## PbBiS2Br [P21/m]
r2SCAN+rVV10 results
mean atomic volume: 30.1 Å³/atom

## Hf3N [R-3c]
r2SCAN results
mean atomic volume: 17.3 Å³/atom

## U2Pt2In [P4/mbm]
r2SCAN results
mean atomic volume: 22.6 Å³/atom

## KNaCe2Se4 [P2/m]
r2SCAN+rVV10 results
mean atomic volume: 29.5 Å³/atom

## Mn3Fe [Cmmm]
r2SCAN results
mean atomic volume: 13.5 Å³/atom

## Ta3Nb4Ni6 [R-3m]
r2SCAN results
mean atomic volume: 14.3 Å³/atom

## Cu6AuSi [P-6m2]
r2SCAN results
mean atomic volume: 12.4 Å³/atom

## Sr5(BO3)3F [Pnma]
r2SCAN results
mean atomic volume: 13.9 Å³/atom
expt.: volume = 13.86 Å³/atom (diffraction)

## Rb2MoO2S2 [C2/c]
r2SCAN+rVV10 results
mean atomic volume: 24.5 Å³/atom

## KOH·4H2O [P21/c]
r2SCAN+rVV10 results
mean atomic volume: 8.7 Å³/atom
expt.: volume = 9.34 Å³/atom (diffraction)

## CsLiPb2Br6 [R3]
r2SCAN+rVV10 results
mean atomic volume: 35.3 Å³/atom

## Mn3CrS6 [R-3]
r2SCAN results
mean atomic volume: 18.2 Å³/atom